CsBF4 (Pnma); r²SCAN+rVV10, harmonic; lowest optical phonon at Γ (negative if imaginary) by r2SCAN: 27 cm⁻¹; highest phonon at Γ without the LO shift by r2SCAN: 1147 cm⁻¹; lowest phonon among the waves that double the cell (negative if imaginary) by r2SCAN: 23 cm⁻¹; most imaginary phonon (negative, or 0 if there is none) by r2SCAN: 0 cm⁻¹; top of the phonon spectrum by r2SCAN: 1155 cm⁻¹; mean phonon frequency by r2SCAN: 387 cm⁻¹
PbAl<sub>2</sub>O<sub>4</sub> (Ama2, No. 40); r²SCAN, harmonic; lowest optical phonon at Γ (negative if imaginary) by r2SCAN: 51 cm⁻¹; highest phonon at Γ without the LO shift by r2SCAN: 892 cm⁻¹; lowest phonon among the waves that double the cell (negative if imaginary) by r2SCAN: 37 cm⁻¹; most imaginary phonon (negative, or 0 if there is none) by r2SCAN: 0 cm⁻¹; top of the phonon spectrum by r2SCAN: 950 cm⁻¹; mean phonon frequency by r2SCAN: 412 cm⁻¹
Sc<sub>2</sub>Ni<sub>2</sub>In (P4/mbm, No. 127); r²SCAN, harmonic; lowest optical phonon at Γ (negative if imaginary) by r2SCAN: 93 cm⁻¹; highest phonon at Γ without the LO shift by r2SCAN: 238 cm⁻¹; lowest phonon among the waves that double the cell (negative if imaginary) by r2SCAN: 43 cm⁻¹; most imaginary phonon (negative, or 0 if there is none) by r2SCAN: 0 cm⁻¹; top of the phonon spectrum by r2SCAN: 249 cm⁻¹; mean phonon frequency by r2SCAN: 152 cm⁻¹
Ta<sub>3</sub>Ni<sub>2</sub> (I4/mmm, No. 139); r²SCAN, harmonic; lowest optical phonon at Γ (negative if imaginary) by r2SCAN: 103 cm⁻¹; highest phonon at Γ without the LO shift by r2SCAN: 222 cm⁻¹; lowest phonon among the waves that double the cell (negative if imaginary) by r2SCAN: 49 cm⁻¹; most imaginary phonon (negative, or 0 if there is none) by r2SCAN: 0 cm⁻¹; top of the phonon spectrum by r2SCAN: 233 cm⁻¹; mean phonon frequency by r2SCAN: 148 cm⁻¹
β-Si<sub>3</sub>N<sub>4</sub>; r²SCAN, harmonic; lowest optical phonon at Γ (negative if imaginary) by r2SCAN: 185 cm⁻¹; highest phonon at Γ without the LO shift by r2SCAN: 1069 cm⁻¹; lowest phonon among the waves that double the cell (negative if imaginary) by r2SCAN: 101 cm⁻¹; most imaginary phonon (negative, or 0 if there is none) by r2SCAN: 0 cm⁻¹; top of the phonon spectrum by r2SCAN: 1145 cm⁻¹; mean phonon frequency by r2SCAN: 625 cm⁻¹ [lab value: highest zone-centre phonon = 1045 cm⁻¹ (beta, ceramic, 300 K, micro-Raman)]
BaPd<sub>2</sub>Zn<sub>2</sub> (I4/mmm, No. 139); r²SCAN+rVV10, harmonic; lowest optical phonon at Γ (negative if imaginary) by r2SCAN: 51 cm⁻¹; highest phonon at Γ without the LO shift by r2SCAN: 175 cm⁻¹; lowest phonon among the waves that double the cell (negative if imaginary) by r2SCAN: 23 cm⁻¹; most imaginary phonon (negative, or 0 if there is none) by r2SCAN: 0 cm⁻¹; top of the phonon spectrum by r2SCAN: 186 cm⁻¹; mean phonon frequency by r2SCAN: 113 cm⁻¹
ScTi<sub>2</sub>N<sub>3</sub> (C2/m, No. 12), element: Ti; r²SCAN, harmonic; lowest optical phonon at Γ (negative if imaginary) by r2SCAN: 149 cm⁻¹; highest phonon at Γ without the LO shift by r2SCAN: 637 cm⁻¹; lowest phonon among the waves that double the cell (negative if imaginary) by r2SCAN: 121 cm⁻¹; most imaginary phonon (negative, or 0 if there is none) by r2SCAN: 0 cm⁻¹; top of the phonon spectrum by r2SCAN: 637 cm⁻¹; mean phonon frequency by r2SCAN: 396 cm⁻¹
HoTaN<sub>2</sub> (P6<sub>3</sub>/mmc, No. 194); r²SCAN, harmonic; lowest optical phonon at Γ (negative if imaginary) by r2SCAN: 88 cm⁻¹; highest phonon at Γ without the LO shift by r2SCAN: 673 cm⁻¹; lowest phonon among the waves that double the cell (negative if imaginary) by r2SCAN: 54 cm⁻¹; most imaginary phonon (negative, or 0 if there is none) by r2SCAN: 0 cm⁻¹; top of the phonon spectrum by r2SCAN: 674 cm⁻¹; mean phonon frequency by r2SCAN: 355 cm⁻¹
ordered LaIn<sub>0.125</sub>Al<sub>0.875</sub>O<sub>3</sub> (Pm-3m, No. 221); r²SCAN, harmonic; lowest optical phonon at Γ (negative if imaginary) by r2SCAN: -172 cm⁻¹; highest phonon at Γ without the LO shift by r2SCAN: 870 cm⁻¹; lowest phonon among the waves that double the cell (negative if imaginary) by r2SCAN: -162 cm⁻¹; most imaginary phonon (negative, or 0 if there is none) by r2SCAN: -172 cm⁻¹; top of the phonon spectrum by r2SCAN: 938 cm⁻¹
TiSnF6 (Fm-3m); r²SCAN, harmonic; lowest optical phonon at Γ (negative if imaginary) by r2SCAN: -30 cm⁻¹; highest phonon at Γ without the LO shift by r2SCAN: 615 cm⁻¹; lowest phonon among the waves that double the cell (negative if imaginary) by r2SCAN: -102 cm⁻¹; most imaginary phonon (negative, or 0 if there is none) by r2SCAN: -102 cm⁻¹; top of the phonon spectrum by r2SCAN: 667 cm⁻¹
Y3AgN (#74); r²SCAN, harmonic; lowest optical phonon at Γ (negative if imaginary) by r2SCAN: 30 cm⁻¹; highest phonon at Γ without the LO shift by r2SCAN: 406 cm⁻¹; lowest phonon among the waves that double the cell (negative if imaginary) by r2SCAN: -8 cm⁻¹; most imaginary phonon (negative, or 0 if there is none) by r2SCAN: -8 cm⁻¹; top of the phonon spectrum by r2SCAN: 417 cm⁻¹
Sn<sub>3</sub>Te<sub>4</sub> (R-3m, No. 166); r²SCAN+rVV10, harmonic; lowest optical phonon at Γ (negative if imaginary) by r2SCAN: 26 cm⁻¹; highest phonon at Γ without the LO shift by r2SCAN: 167 cm⁻¹; lowest phonon among the waves that double the cell (negative if imaginary) by r2SCAN: 11 cm⁻¹; most imaginary phonon (negative, or 0 if there is none) by r2SCAN: 0 cm⁻¹; top of the phonon spectrum by r2SCAN: 167 cm⁻¹; mean phonon frequency by r2SCAN: 90 cm⁻¹